ε-Au<sub>3</sub>In | r2SCAN | formation energy per atom -0.14 eV per atom
hexagonal Hf<sub>6</sub>VSiC<sub>4</sub> (P-6m2) | r2SCAN | formation energy per atom -0.83 eV per atom
cubic Fe<sub>4</sub>Co<sub>3</sub>Pd (Im-3m) | LDA (remark: doubtful: it includes the strain energy of another functional's geometry) | formation energy per atom 0.16 eV per atom
Li4Au2AgAl (R-3m) | MACE-MPA-0 (machine-learned potential) | formation energy per atom -0.39 eV per atom
cubic Na<sub>2</sub>Cd<sub>3</sub>Te<sub>4</sub> (P-43m) | optB88-vdW | formation energy per atom -0.57 eV per atom
triclinic In<sub>8</sub>GeSiO<sub>16</sub> (P-1) | TPSS (remark: doubtful: it includes the strain energy of another functional's geometry) | formation energy per atom -1.63 eV per atom
GeBiSbTe4 (No. 119) | WC (remark: doubtful: it includes the strain energy of another functional's geometry) | formation energy per atom -0.03 eV per atom
trigonal TiTa<sub>2</sub>NbCo<sub>8</sub> (P3m1) | PBE (remark: doubtful: it includes the strain energy of another functional's geometry) | formation energy per atom -0.21 eV per atom
trigonal KAlSiO<sub>4</sub> (P31c) | rSCAN | formation energy per atom -3.08 eV per atom [experiment: KAlSiO4 (kaliophilite): formation enthalpy -2121.9 kJ/mol (298.15 K)]
rhombohedral NiCoAl<sub>5</sub> (R3m) | AM05 (remark: doubtful: it includes the strain energy of another functional's geometry) | formation energy per atom -0.20 eV per atom
YGaAl2O6 (R32) | MACE-MPA-0 (machine-learned potential) | formation energy per atom -2.89 eV per atom
TaReS3Te (P3m1) | r2SCAN+rVV10 | formation energy per atom -0.70 eV per atom
rhombohedral CoAg (R-3m) | r2SCAN | formation energy per atom 0.41 eV per atom
tetragonal ordered InP<sub>0.75</sub>As<sub>0.25</sub> (I-42m) | r2SCAN | formation energy per atom -0.37 eV per atom
rhombohedral Sc<sub>2</sub>O<sub>3</sub> (R-3c) | SevenNet-l3i5 (machine-learned potential) | formation energy per atom -3.52 eV per atom [experiment: Sc2O3 (Ia-3): formation enthalpy -1918.8 kJ/mol (298 K)]
SrCl2 (I41/amd) | PBE+D3(BJ) | formation energy per atom -2.54 eV per atom [experiment: SrCl2 (Fm-3m): formation enthalpy -828 kJ/mol, or -2.86 eV/atom (standard enthalpy, from Born-Haber cycle data)]
rhombohedral Ga<sub>3</sub>BSb<sub>4</sub> (R3m) | PBEsol | formation energy per atom 0.12 eV per atom
Zn2SnGeO6 (R3) | PBE | formation energy per atom -1.48 eV per atom
HfZrN2 (P-6m2) | PBEsol | formation energy per atom -1.94 eV per atom
argutite (GeO<sub>2</sub>) | WC | formation energy per atom -1.70 eV per atom [experiment: formation enthalpy -580.1 kJ/mol (298.15 K)]
tetragonal LaNi<sub>2</sub>Ge<sub>2</sub> (I4/mmm) | MACE-MPA-0 (machine-learned potential) | formation energy per atom -0.70 eV per atom
BaPbZr2O6 (I-42m) | LDA (remark: doubtful: it includes the strain energy of another functional's geometry) | formation energy per atom -3.26 eV per atom
HgGeO3 (No. 12) | PBEsol | formation energy per atom -1.09 eV per atom
monoclinic Ti<sub>2</sub>PtNiSi<sub>2</sub> (P2<sub>1</sub>/m) | PBEsol | formation energy per atom -0.99 eV per atom